Simulation summary

Task: estimate the DFT-PBEsol result for intermetallic Pd6CuGa5 in P2/m, monoclinic.
Answer: calculated Eg 0.00 eV

Q: What does mBEEF give for the strontium ruthenium lead oxide SrRuPb2O6 in P2_1/c, monoclinic?
A: The calculated Eg is 0.00 eV.

Task: estimate the HSEsol result for a sheet of ordered SnS0.5Se1.5 in R-3m, rhombohedral (2-layer).
Answer: calculated Eg 1.28 eV

Q: What does HISS give for MgBeSn2As4 in I-4?
A: The calculated Eg is 1.55 eV.

Task: estimate the DFT-HSE06 result for a (10-10) slab of intermetallic La3RhNi2Sn3 in P-62m, hexagonal (film 6.4 angstroms in thickness).
Answer: calculated Eg 0.00 eV

Task: estimate the DFT-HSE06 result for a (100) slab of intermetallic Fe2Pd8Al in C2/m, monoclinic (film 19.8 angstroms in thickness).
Answer: calculated Eg 0.00 eV

Task: estimate the DFT-HSE06 result for a (11-20) slab of In3AlAs2Sb2 in P3m1, trigonal (film 8.8 angstroms in thickness).
Answer: calculated Eg 1.63 eV

Q: What does DFT-HSE06 give for a (100) slab of FrLiZnPo2 in I-4m2, tetragonal (film 6.8 angstroms in thickness)?
A: The calculated Eg is 1.37 eV.

Q: What does DFT-HSE06 give for the lanthanum yttrium oxide LaYO3 in R-3, rhombohedral?
A: The calculated Eg is 5.52 eV.

Q: What does DFT-PBEsol give for the (100) surface of CaAu4Cd2 in I4/mmm (10.6 Å film)?
A: The calculated Eg is 0.00 eV.

Task: estimate the DFT-HSE06 result for a (010) slab of lanthanum gold sulfide LaAuS2 in C2/m, monoclinic (film 4.6 angstroms in thickness).
Answer: calculated Eg 3.32 eV

Q: What does HISS give for the (100) surface of Pb3SSeTe in C2/m (13.0 Å film)?
A: The calculated Eg is 1.25 eV.

Q: What does DFT-HSE06 give for a (10-11) film of intermetallic Nb6Ni7 (approximately 8 Å thick, with Ta on the outermost Nb sites)?
A: The calculated Eg is 0.00 eV.

Q: What does optPBE-vdW give for AlB3PSb3 in Pm, monoclinic?
A: The calculated Eg is 0.00 eV.

Q: What does DFT (LDA) give for Ga2AlB2As5 in R3m, rhombohedral?
A: The calculated Eg is 0.21 eV.

Measurements on bulk RuAl2 (Fddd) find a band gap of 0.3 eV (polycrystal, 95% dense, Arrhenius fit of resistivity above 500 K).
Q: What does rSCAN give for a (001) slab of C54 RuAl2 (film 6.6 angstroms in thickness)?
A: The calculated Eg is 0.00 eV.

Q: What does DFT-PBEsol give for a (001) slab of intermetallic MgLa3Al in Cmcm, orthorhombic (film 8.2 angstroms in thickness)?
A: The calculated Eg is 0.00 eV.

Q: What does DFT-PBEsol give for a (0001) film of intermetallic CrAl3 (approximately 9 Å thick, with In on the outermost Al sites)?
A: The calculated Eg is 0.00 eV.

Q: What does r2SCAN+rVV10 give for a (0001) slab of nickel gold antimonide Ni3AuSb8 in R-3, rhombohedral (film 3.6 angstroms in thickness)?
A: The calculated Eg is 0.00 eV.

Q: What does DFT-PBEsol give for a (100) slab of intermetallic MgRuGa in Amm2, orthorhombic (film 10.5 angstroms in thickness)?
A: The calculated Eg is 0.00 eV.

Task: estimate the DFT-HSE06 result for the scandium hafnium titanium antimonide ScHfTi2Sb2 in I4mm, tetragonal.
Answer: calculated Eg 0.00 eV

Experimentally, U2Pt2Sn (P42/mnm) has a band gap of 0 eV (a metal, no gap).
Task: estimate the DFT-HSE06 result for intermetallic U2Pt2Sn in P4/mbm, tetragonal.
Answer: calculated Eg 0.00 eV

Task: estimate the HISS+SOC result for a sheet of HfZrS4 in C2/c (1 layer).
Answer: calculated Eg 2.38 eV

Q: What does HSEsol give for a (100) slab of yttrium gold copper silicide YAuCuSi2 in I-4m2, tetragonal (film 12.1 angstroms in thickness)?
A: The calculated Eg is 0.00 eV.